crystal & symmetry & system & functional & remark & result & observed \\
\hline
WO3 & Pm-3m & F substituting for O, 1 in 24 & GGA-PBE & doubtful: it includes the strain energy of another functional's geometry & substitution energy -1.6 eV & - \\
In2Al3As2Sb3 & Cm & neutral As-on-In antisite (next to 4 Sb), 30-atom cell & r²SCAN & - & mean outward shift of the defect site's first shell of neighbours -0.024 Å; largest shift of a host atom 0.158 Å & - \\
Ta2O5 & Cmmm & (110) surface, 11.0 Å film & GGA-PBEsol & - & electron affinity 4.1 eV & Ta2O5 (phase not stated): electron affinity 3.3 eV \\
SiGe3As4O2 & P1 & - & MACE-MPA-0 (machine-learned potential) & - & shear modulus (Hill average) 21.54 GPa; Young's modulus (Hill average) 51.57 GPa; highest zone-centre vibration of the computed cell 696.2 cm⁻¹; energy of mixing from Si2As2O and Ge2As2O in the Cmc21 structure 2.553 meV/atom; Poisson's ratio (Hill average) 0.197; longitudinal speed of sound in a polycrystal 3.628 km/s & - \\
CuAu-ordered AsGa$_2$Sb & - & - & GGA-PBEsol & - & volume 26 Å³ per atom & - \\
MgO$_2$Zn(10$\bar{1}$0) surface & R$\bar{3}$m & 5.2 Å thick & HSE06@PBE & - & calculated smallest direct gap 2.271 eV & MgO2Zn (alloy, P63mc): band gap 4.5 eV (film) \\
Ge$_3$S$_4$Se$_4$Si & P1 & - & PET-OMAD-S+D3(BJ) (machine-learned potential) & - & volume 23 Å³ per atom & - \\
O$_3$SnSr & Imma & Cl substituting for O (Cl$_\text{O}$) (4-fold site), Cl doping level: 8.33% & GGA-PBEsol & - & lattice constant a 6.008 Å; lattice constant b 8.111 Å; lattice constant c 5.971 Å; mean distance from the doped site to its 2 nearest neighbours 2.505 Å; change in volume per atom 9.203 % & - \\